YbFCl (P4/nmm), at 3 GPa / MACE-MPA-0 (machine-learned potential) / V/N: 15.6 A^3/atom
ZrTi6C2N5 (Cm), -2% uniaxial deformation along [010] / r2SCAN / V/N: 10.0 A^3/atom
Ge3NO4F3 (R3) / optPBE-vdW / V/N: 17.2 A^3/atom
C10H6Se2 (P-1), at 0.5 GPa / r²SCAN+D3(BJ)-ATM / V/N: 11.3 A^3/atom [experiment: C10H6Se2 (P-1) at ambient pressure: volume = 12.25 Å³/atom (298 K, diffraction)]